Calculations on Cs2AuCuSe2 (space group C2/m) with DFT-PBEsol yield a Voigt–Reuss–Hill shear modulus of 6.02 GPa, a Hill-averaged Young's modulus of 16.01 GPa, a Poisson's ratio (Voigt–Reuss–Hill average) of 0.329, a longitudinal acoustic velocity (polycrystalline average) of 2.146 km s⁻¹, a polycrystalline transverse sound velocity of 1.082 km s⁻¹ and an elastic-constant Debye temperature TD of 108.6 K.
With DFT-r2SCAN, we obtain for MoNi3 (space group Pm-3m) a total magnetic moment per atom of 0.51 Bohr magnetons per atom.
With DFT-r2SCAN, we obtain for Ca2SiGeO6 (space group Fm-3m) (1/1 superlattice) (remark: doubtful) an orientationally averaged effective hole mass (harmonic average) of 0.912 m_e.
With HSE12+SOC, we obtain for Ba2AgIrS4 (space group C2/m) (1 + 1 superlattice) (remark: doubtful) a calculated band-gap energy of 0.61 eV.
Calculations on ZrTiIr4Cu2 (space group P4/mmm) (2/2 superlattice) with DFT-r2SCAN yield a D_calc of 14.90 g/cc, an average nearest-neighbor distance ⟨dNN⟩ of 2.680 angstrom, a unit-cell parameter a of 3.968 angstrom, a lattice parameter c of 14.65 angstrom, a mean nearest-neighbour (NN) distance of zirconium for a coordination number of 12 of 2.772 angstrom and a mean nearest-neighbour (NN) distance of titanium for a coordination number of 12 of 2.699 angstrom.
Calculations on AgCu3Au3In (space group P-6m2) (1/1 superlattice) with PET-MAD-S 1.6 (machine-learned potential) yield a compression modulus of 112 GPa.
Calculations on FeCo2Pt2Pd3 (space group I4mm) (1 + 1 superlattice) with PBEsol+SOC yield a density of states within about 0.4 eV of the Fermi energy of 0.994 states/eV per atom, a maximum local spin moment of 2.938 μB and a maximum absolute site-resolved orbital moment m_orb of 0.091 μB.
Calculations on CaMgPb2P4 (space group P2221) (2/2 superlattice) with DFT-HSE06 yield a mean nearest-neighbour (NN) distance of calcium for a coordination number of 4 of 2.781 angstrom.
Calculations on Li4SiGeTe6 (space group Pmm2) (2/2 superlattice) with DFT-HSE06 yield a calculated band-gap energy of 0.68 eV.
Calculations on Ti4GeBCP (space group P3m1) (1/1 superlattice) with DFT (LDA) (remark: doubtful: it includes the strain energy of another functional's geometry) yield a formation enthalpy of -0.85 eV per atom.
With PET-OMat-S (machine-learned potential), we obtain for InBi (indium bismuthide) (space group P21/m) (2/2 superlattice) (remark: doubtful: it relaxed to a cell whose proportions differ from the given one's by over 8%) a volume per atom of 31.4 Å3/atom. As measured, InBi (P4/nmm) has a volume of 29.88 Å³/atom (diffraction).
Calculations on WB2 (tungsten diboride) (space group R-3m) with MGGAC yield a calculated band-gap energy of 0.00 eV. Experiment gives WB2 (P63/mmc) a band gap of 0 eV (metallic, no gap).
With PBEsol+D3(BJ), we obtain for KGaOTe (space group Pmm2) a volume per atom of 24.2 Å3/atom.
Calculations on KAlO2 (space group P63/mmc) with DFT-r2SCAN yield an electron band mass of 0.50 m_e.
Calculations on VRu2Zn (space group Fm-3m) with DFT-r2SCAN yield a density of states within about 0.4 eV of the Fermi energy of 0.778 states/eV per atom.
Calculations on W8CoNi (space group P4/m) (1 + 1 superlattice) with DFT-PBEsol yield a formation enthalpy of 0.21 eV per atom.
Calculations on AgInSe2 (silver indium selenide) (space group Pmn21) with DFT-PBEsol yield a formation enthalpy of -0.31 eV per atom. In experiments on AgInSe2 (I-42d), the formation enthalpy is -241.8 kJ/mol.
Calculations on PdAu2Se (space group Cmcm) with TPSS yield a calculated band-gap energy of 0.00 eV.
With PET-OMat-S (machine-learned potential), we obtain for NbCoNi4 (space group F-43m) a Voigt–Reuss–Hill shear modulus of 101.7 GPa, a Hill-averaged Young's modulus of 262.6 GPa, a C11 of 327.5 GPa, a C12 of 151.1 GPa, a C44 of 111.8 GPa and a highest phonon frequency at q = 0 for the cell used in the calculation of 438.2 cm^-1.
Calculations on Ta2NbMo3 (space group R-3m) with DFT-HSE06 yield a density of states within about 0.4 eV of the Fermi energy of 0.505 states/eV per atom.
Calculations on LiLuPdSi (space group F-43m) with DFT-HSE06 yield a D_calc of 8.222 g/cc, an average nearest-neighbor distance ⟨dNN⟩ of 2.748 angstrom, a unit-cell parameter a of 6.346 angstrom and a mean nearest-neighbour (NN) distance of silicon for a coordination number of 8 of 2.748 angstrom.
With BEEF-vdW, we obtain for Ti4CN (space group I-4m2) (1/1 superlattice) a density of states within about 0.4 eV of the Fermi energy of 0.636 states/eV per atom.
Calculations on orthorhombic gallium(III) selenide with DFT-PBEsol yield a formation enthalpy of -0.55 eV per atom. Measurements on Ga2Se3 (cubic, F-43m) find a formation enthalpy of -408.8 kJ/mol, or -0.8474 eV/atom (298 K).
With r²SCAN+D3(BJ), we obtain for MoAs2 (molybdenum diarsenide) (space group Cmc21) a volume per atom of 16.8 Å3/atom. When MoAs2 (C2) is measured, the volume is 16.77 Å³/atom (diffraction).